With r2SCAN+rVV10, we obtain for bismuth oxide (Pnma, No. 62) a V/N of 17.4 A^3/atom. In the lab, Bi2O3 (P-421c) shows a volume of 16.91 Å³/atom (diffraction). With r2SCAN+rVV10, we obtain for GeSi3H2Br2 (Pm, No. 6) an E_form of -0.20 eV/atom. With r2SCAN, we obtain for Zr10Pb3B16 (P-6m2, No. 187) a weighted surface energy of the Wulff shape of 0.66 J/m2, a Wulff area ratio A_{hkl}/A_total for the dominant form of 82 % and an elongation ratio of the Wulff shape of 1. With r2SCAN, we obtain for Gd(CN2)F (Pnma) (remark: the magnetic order is undecided) a total magnetic moment per atom of 0.00 μB per atom. With r2SCAN, we obtain for niobium digermanide (P6222, No. 180) an average energy of a set of vacancies of 1.48 eV. Calculations on Ta3Cu2C2 (R-3m, No. 166) with r2SCAN yield a V/N of 12.9 A^3/atom. With r2SCAN, we obtain for TaW4Sn (I4/mmm) a V/N of 17.8 A^3/atom. With DD-r2SCANH with spin-orbit coupling, we obtain for K3TlNbO3F3 (R3c) a calculated bandgap energy of 6.40 eV. With PBEsol, we obtain for the BeHfN2(01-11) surface (P3m1, No. 156) (remark: may be polar) an E_surf of 1.40 J/m2. Calculations on Zr6ZnSb2 (P-62m, No. 189) with r2SCAN yield a rigidity modulus of 65.2 GPa and an E of 165 GPa. With HSE06, we obtain for TaSbO4 (Pna21, No. 33) a total magnetic moment per atom of 0.00 μB per atom. Calculations on tetracalcium aluminoferrite (Pmc21, No. 26) with r2SCAN+U yield a max. atomic moment of 3.71 μB, a Js of 0.00 T and an energy of the lowest non-ferromagnetic order relative to the ferromagnetic state of -103 meV per magnetic atom. Calculations on Li2MgCl4 (Imma) with HSE06 yield a calculated bandgap energy of 6.89 eV. Calculations on Y4WN4 (P4/nmm, No. 129) with r2SCAN yield a V/N of 14.8 A^3/atom. Calculations on chalcopyrite ZnSiSb2 with HSE06 yield a calculated bandgap energy of 1.15 eV. Calculations on Ga2Ti43O22 (P3m1, No. 156) with r2SCAN yield a weighted surface energy of the Wulff shape of 0.55 J/m2, a Wulff area ratio A_{hkl}/A_total for the dominant form of 84 %, a degree of flatness of the equilibrium particle shape of 9.54, an elongation ratio of the Wulff shape of 1 and an equilibrium morphology sphericity of 0.45.